ScO2 [C2/m] by PET-OMat-S+D3(BJ) (machine-learned potential) -> lowest Γ-point phonon frequency excluding acoustic modes (imaginary reported as negative) 190.9 cm⁻¹
Ga2 Mg1 O6 Sn1 [R3, rhombohedral] by PBEsol -> volume 10.5 Å³/atom
Al1 V5 [P4/mmm, tetragonal] by PET-OMat-S (machine-learned potential) -> B0 157 GPa
C1 N3 Ti4 [Cmmm, orthorhombic] by TPSS (remark: doubtful: it includes the strain energy of another functional's geometry) -> ΔHf -1.65 eV/atom
Al1 As1 B1 Sb1 [R3m, rhombohedral], under an applied pressure of 2 GPa by r2SCAN -> volume 18.8 Å³/atom
Ga1 Pd1 V2 [P4/mmm, tetragonal] by PBEsol+SOC -> density of states within about 0.2 eV of the Fermi energy 0.957 states/eV per atom, average Fermi velocity 3.229 10⁵ m/s
NiAu2In4 [R-3m] by r2SCAN -> lattice constant a 4.280 Å, unit-cell parameter c 28.34 Å, density 10.10 g/cc, mean nearest-neighbor separation 2.664 Å
Ag2 B1 In1 S4 [I-4, tetragonal], (001) in-plane biaxial strain of +3% by r2SCAN (remark: without LO-TO splitting) -> highest Γ-point phonon frequency 590 cm⁻¹
Al5 As1 P2 Sb2 [I-4m2, tetragonal] by HSE06 -> lattice constant a 4.096 Å, unit-cell parameter c 28.91 Å, density 3.528 g/cc, mean nearest-neighbor separation 2.485 Å
BaCu2As2 [P4/mmm], on the lattice of BaPd2As2 by PBEsol -> density of states within about 0.2 eV of the Fermi energy 0.389 states/eV per atom, directionally averaged bare plasma frequency 4.976 eV, bare in-plane plasma frequency ωp,ab 4.090 eV, intraband plasma energy for polarisation parallel to the c axis 6.389 eV, (ρλ)_avg over directions 16.08 10⁻¹⁶ Ω m², in-plane ρ0 × λ (⊥ c) 19.40 10⁻¹⁶ Ω m²
Hf1 Pd1 Si1 [P-6m2, hexagonal] by r2SCAN -> density of states within about 0.4 eV of the Fermi energy 0.364 states/eV per atom, directionally averaged bare plasma frequency 4.789 eV, bare in-plane plasma frequency ωp,ab 4.004 eV, intraband plasma energy for polarisation parallel to the c axis 6.061 eV, (ρλ)_avg over directions 14.47 10⁻¹⁶ Ω m², in-plane ρ0 × λ (⊥ c) 19.13 10⁻¹⁶ Ω m²
Al1 As4 Ga1 In1 V1 [Pm, monoclinic], +2.4% uniaxial strain parallel to [100] by optB86b-vdW -> largest atomic spin magnetic moment 1.836 Bohr magnetons, E(ε) − E(0) 2.938 meV/atom, applied uniaxial stress (σ > 0 for tension) 1.655 GPa
Hf1 Mg2 Zn3 [P4/mmm, tetragonal] by optB86b-vdW (remark: doubtful: it includes the strain energy of another functional's geometry) -> ΔHf -0.14 eV/atom
Al1 C2 Ta1 Ti2 [P3m1, trigonal] by MACE-MPA-0 (machine-learned potential) (remark: without LO-TO splitting) -> highest Γ-point phonon frequency 660 cm⁻¹
Cu1 Sb1 Sn2 [R3m, rhombohedral] by HSE06 -> volume 24.4 Å³/atom
ordered PbGe0.2Sn0.8 [I-4m2, tetragonal], under an applied pressure of 4 GPa by HSE06 -> density of states within about 0.2 eV of the Fermi energy 0.107 states/eV per atom
ordered ZnTe0.5Se0.5 [P-4m2, tetragonal] by AM05 -> mixing energy relative to ZnTe and ZnSe in the F-43m structure 22.90 meV/atom
Fe2AlGa3 [C2] by r²SCAN+rVV10 (remark: doubtful: the cell and its end members may not have kept one structure) -> mixing energy relative to FeAl2 and FeGa2 in the Fddd structure -14.42 meV/atom
InGaAl2N4 [P3m1] by r2SCAN -> volume 11.9 Å³/atom
BaNi2P2 [I4/mmm], +3.6% biaxial strain in the (001) plane by r2SCAN -> density of states within about 0.2 eV of the Fermi energy 0.654 states/eV per atom, E(ε) − E(0) 16.93 meV/atom, average of the two in-plane principal stresses (tension taken as positive) 4.294 GPa
Cd1 Mg1 Pd4 Pt4 [C2/m, monoclinic] by optB88-vdW -> density of states within about 0.4 eV of the Fermi energy 1.014 states/eV per atom
Nb1 O4 Sr2 [I4/mmm, tetragonal], +2% strain along [110], no Poisson relaxation by HSE06 -> calculated electronic band gap 0.00 eV
Ir3 Si1 V2 [P4/mmm, tetragonal] by SevenNet-l3i5 (machine-learned potential) -> volume 13.8 Å³/atom
MoVRuC [P-3m1] by MACE-MPA-0 (machine-learned potential) (remark: without LO-TO splitting) -> highest Γ-point phonon frequency 479 cm⁻¹
Cd2 Rb2 S4 Sr1 [C2/m, monoclinic], (001) in-plane biaxial strain of +1% by r2SCAN -> E(ε) − E(0) 1.172 meV/atom, average of the two in-plane principal stresses (tension taken as positive) 0.639 GPa
ZrTiPd [Cmcm] by PBEsol -> calculated electronic band gap 0.00 eV
LiZnAsO4 [I-4], on the lattice of LiZnPO4 by HSE06 (remark: doubtful: two programs disagree under PBEsol) -> average nearest-neighbor distance at the 4-coordinate As site 1.677 Å
Ba1 O4 Pt1 Rb2 [I-4m2, tetragonal], same cell size and shape as K2BaPtO4 by HSE06 -> lowest Γ-point phonon frequency excluding acoustic modes (imaginary reported as negative) 32.19 cm⁻¹
C1 N2 Zr3 [Immm, orthorhombic] by PET-OMat-S (machine-learned potential) -> B0 233 GPa
MnPd [P4/mmm] by PBEsol -> lattice constant a 2.771 Å, unit-cell parameter c 3.629 Å, density 9.612 g/cc, mean nearest-neighbor separation 2.671 Å [measured: a = 2.877, c = 3.585 Å (diffraction)]
Au3 Pt2 [R-3m, rhombohedral], (0001) in-plane biaxial strain of -1% by MACE-MPA-0 (machine-learned potential) -> lowest Γ-point phonon frequency excluding acoustic modes (imaginary reported as negative) 26.71 cm⁻¹
MnP-type NiSi [Pnma], +2.25% uniaxial strain along [010] by MACE-MPA-0 (machine-learned potential) -> volume 12.1 Å³/atom [measured: unstrained NiSi (Pnma): volume 12.15 Å³/atom (diffraction)]